Within rigid-ion Morse (force field), Zr₂CaBaO₆ in P4/mmm is found to have a volume of 14.4 Å³/atom.
Within PW91, HFeSe₂ in Pnnm (+2.4% equibiaxial strain in (001)) is found to have a net magnetic moment of 0.29 μB/atom.
When NdSe (Fm-3m) is measured, the volume is 25.40 Å³/atom (diffraction). NaCl-type NdSe was studied in PET-OMat-S (machine-learned potential), where its volume equals 26.7 Å³/atom.
WZrN₂ in P6̄m2 was studied in PBE, where its density of states within about 0.2 eV of the Fermi level equals 0.201 states/eV per atom and its mean Fermi velocity equals 2.807 10⁵ m/s.
As measured, AlLaO3 (R-3c) has a volume of 10.85 Å³/atom (diffraction). rhombohedral perovskite AlLaO₃ was studied in PBEsol, where its volume equals 10.8 Å³/atom.
Within r2SCAN, SnGeSi₂O₈ in P3 (+2.4% equibiaxial strain in (0001)) is found to have a calculated smallest direct gap of 4.144 eV.
Within rev-vdW-DF2, HfSSe in P3̄m1 is found to have an elastic constant C33 of 40.17 GPa, an elastic constant C44 of 11.73 GPa and a Poisson's ratio (Hill average) of 0.212.
Within r2SCAN, MoNb in R3̄m is found to have a density of states within about 0.2 eV of the Fermi level of 0.858 states/eV per atom.
Within PBE, AuBe5-type ZrNi5 in F-43m (-2.4% biaxial strain in the (111) plane) is found to have a volume of 12.2 Å³/atom.
In₄Se₃S in R3m (-0.8% equibiaxial strain in (0001)) was studied in HSE06, where its calculated band gap equals 0.92 eV.
Mo2SSe2Te in P3m1 (-0.75% biaxial strain in the (0001) plane) was studied in LDA, where its mean electron effective mass equals 0.52 m_e.
cubic perovskite CaCsF₃ in Pm3̄m (-1% equibiaxial strain in (001)) was studied in PBEsol, where its volume equals 17.8 Å³/atom.